We ran r2SCAN on monoclinic potassium tungsten oxide (K$_2$WO$_4$) (C2/m) and found that its E$_{form}$ is -2.38 eV/atom. Experiment gives it a formation enthalpy of -1510.3 kJ/mol.
We ran r2SCAN+D4 on rhombohedral FeBiO$_3$ and found that its E$_{form}$ is -1.53 eV/atom.
We ran vdW-DF3-opt2 on Li2WO3(TeO3) (P21/c) and found that its calculated smallest direct band-gap energy E$_g$,dir is 3.45 eV.
When tetragonal vanadium molybdenum oxide (VMoO$_5$) (P4/n) is calculated with HSEsol, the cell volume per atom is 13.5 Å³ per atom. In the lab, it shows a volume of 13.30 Å³/atom (diffraction).
When tetragonal zircon VBiO$_4$ (I4$_1$/amd) is calculated with AM05, the elastic tensor component C$_{33}$ is 278 GPa, the elastic tensor component C$_{44}$ is 35.9 GPa and the elastic tensor component C$_{66}$ is 11.8 GPa.
When hexagonal WC (P-6m2) is calculated with RPBE, the cell volume per atom is 10.6 Å³ per atom. When it is measured, the volume is 10.38 Å³/atom (diffraction).
We ran RPBE on diamond cubic Si (Fd-3m) and found that its TO phonon frequency at Γ is 499 1/cm and its ω$_{LO}$(q → 0) is 499 1/cm. Experimentally, it has a zone-centre TO phonon of 520 cm⁻¹ (diamond, single crystal, Raman) and a zone-centre LO phonon of 520 cm⁻¹ (single crystal, wafer substrate, Raman).
We ran revPBE+D3 on rock salt KBr (Fm-3m) and found that its E$_{form}$ is -1.84 eV/atom. Experiment gives it a formation enthalpy of -393.9 kJ/mol, or -2.041 eV/atom (compiled standard enthalpy).
When 1T-ZrSe$_2$ (P-3m1) is calculated with r2SCAN0, the cell volume per atom is 26.9 Å³ per atom.
We ran BEEF-vdW on rock salt CeS and found that its cell parameter a is 5.817 Å. When CeS (Fm-3m) is measured, a = 5.78 Å (NaCl type).
We ran BEEF-vdW on tetragonal strontium gold silicide (SrAuSi$_3$) (I4mm) and found that its longitudinal elastic wave velocity is 4.54 km s⁻¹, its S-wave velocity V$_S$ is 2.46 km s⁻¹ and its Debye temperature (Θ$_D$) is 301 K. In the lab, SrAuSi3 (I4mm) shows a Debye temperature of 410 K (polycrystal, calorimetric, low-temperature specific heat).
When rutile-type IrO$_2$ is calculated with rVV10, the E$_{form}$ is -1.01 eV/atom. In the lab, IrO2 (P42/mnm) shows a formation enthalpy of -249.4 kJ/mol, or -0.8615 eV/atom.
When orthorhombic KClO$_4$ (Pnma) is calculated with PBE0, the cell parameter a is 8.933 Å, the cell parameter along the b axis is 5.773 Å and the lattice constant c is 7.366 Å. In the lab, it shows a = 8.768, b = 5.624, c = 7.204 Å (120 K, diffraction, on the paper's own axes).
We ran PET-OMat (a learned potential that was trained on PBE), at its own relaxed structure and not DFT's on C15 Pt$_2$Nd and found that its cell volume per atom is 19.8 Å³ per atom. In the lab, Pt2Nd (Fd-3m) shows a volume of 18.98 Å³/atom (diffraction).
We ran r2SCAN+D3 on cubic ScF$_3$ and found that its optical dielectric constant is 2.12.
When D022 Ni$_3$V (I4/mmm) is calculated with PBE, the cell volume per atom is 11.2 Å³ per atom. Experiment gives it a volume of 11.14 Å³/atom (diffraction).